formula & symmetry & theory & remark & heat of formation [eV per atom] & experiment \\
\hline
MnBr2Cl & Ama2 & r²SCAN & doubtful: it includes the strain energy of another functional's geometry & -1.11 & - \\
Na₂HgSiSSe₃ & Cm, #8 & DFT-LDA & doubtful: it includes the strain energy of another functional's geometry & -0.68 & - \\
SnSi6C3Ge4 & R3m & r²SCAN & - & 0.33 & - \\
Ag₂F₃ & P4/mmm, #123 & AM05 & doubtful: it includes the strain energy of another functional's geometry & -0.92 & - \\
Ba₂LuBiAu₂Te₆ & C2/m, #12 & GGA-PBEsol & - & -0.93 & - \\
SnHg₄S₅ & P3m1, #156 & PET-OMAD-S (machine-learned potential) & - & -0.18 & - \\
VSnPt₂S₈ & P3m1, #156 & rev-vdW-DF2 & - & -0.58 & - \\
C₁₀H₈Br₂F₂Sb₂Pt & P1̄, #2 & PET-MAD-S 1.6 (machine-learned potential) & doubtful: it includes the strain energy of another functional's geometry & -0.06 & - \\
Ti2Mo2Ru & I4/mmm & HSE & doubtful: it includes the strain energy of another functional's geometry & -0.52 & - \\
MnFe₅PtNi & Amm2, #38 & GAM & - & -0.09 & - \\
Pb2MgSi2O7 & P-421m & GGA-PBEsol & - & -2.36 & - \\
Cd₅Zn₂Se₃Te₄ & R3m, #160 & rMS-RPBEl & doubtful: it includes the strain energy of another functional's geometry & -0.48 & - \\
HfTa₃C₃Si & R3m, #160 & MACE-MPA-0 (machine-learned potential) & - & -0.64 & - \\
CoCu & Pm3̄m, #221 & MS-B86bl & - & 0.28 & - \\
CdSnSTe & I4̄m2, #119 & AM05 & - & -0.34 & - \\
strontium plumbate & R3̄c, #167 & r²SCAN & - & -1.91 & SrPbO3 (Pnma): formation enthalpy -949.4 kJ/mol (powder, 298.15 K, isoperibol solution calorimetry in 6M HCl) \\
Ni₃Cu & I4/mmm, #139 & HSE & doubtful: it includes the strain energy of another functional's geometry & 0.07 & - \\
ordered Cs₂AuP₀.₅Sb₀.₅ & Amm2, #38 & GGA-PBEsol & - & -0.49 & - \\
PbHgSSe & P2/m, #10 & r²SCAN & - & -0.34 & - \\
V₄Mo & R3̄m, #166 & HSE & - & -0.07 & - \\
Cd₃Pb₂Se₄Te & R3m, #160 & r²SCAN+rVV10 & - & -0.53 & - \\
ordered Tl₂Cd₀.₅Hg₀.₅SiS₄ & P4̄2m, #111 & PET-OMat-S (machine-learned potential) & - & -0.52 & - \\
K5CuAs2 & R-3m & HSE & - & -0.40 & - \\
ErZr₂Ga₄ & I4/mmm, #139 & MACE-MPA-0 (machine-learned potential) & - & -0.59 & - \\